Calculated properties

MnP-type platinum monogermanide(001) slab, 6.1 Å slab / DFT-LDA / theoretical energy band gap: 0.00 eV [lab value: bulk PtGe (Pnma): band gap 0 eV (a metal, no gap)]
rocksalt silver chloride in Fm-3m / WC / theoretical energy band gap: 0.71 eV [lab value: band gap 3.2 eV (rock-salt, 300 K, indirect)]
In2NP in Pmn21 / GGA-PBEsol / theoretical energy band gap: 0.00 eV
orthorhombic O8Si3Zr(100) slab in Cmmm, 9.1 Å slab / GGA-PBEsol / theoretical energy band gap: 1.98 eV
Sn2Si3C2Ge3 in R3m, (11-20) surface, 7.4 Å film / DFT-LDA / theoretical energy band gap: 0.00 eV
monoclinic C3Si5Sn2 in Cm / GGA-PBEsol / theoretical energy band gap: 0.00 eV
Bi2O2Se in I4/mmm, (101) surface, 3.7 Å film / HSE06@PBE / theoretical energy band gap: 2.43 eV
1T-TiSe2 in P-3m1, sheet, 2 layers / GGA-PBEsol / theoretical energy band gap: 0.00 eV [lab value: TiSe2 (single layer, (1x1) normal phase, P-3m1): band gap 0.1 eV (monolayer, film, 300 K, ARPES)]
monoclinic CdHg2S8Zn5 in Pm / GGA-PBE / theoretical energy band gap: 1.13 eV
SrCaBa2Zr4O12 in I4/mmm / r2SCANh / theoretical energy band gap: 4.63 eV
trigonal Cd2SSe(11-20) slab in P3m1, 8.4 Å slab / GGA-PBEsol / theoretical energy band gap: 1.72 eV
rhombohedral MgO2Zn in R-3m / GGA-PBE / theoretical energy band gap: 2.71 eV [lab value: Mg0.5Zn0.5O (alloy): band gap 4.5 eV (film, metastable solid solution)]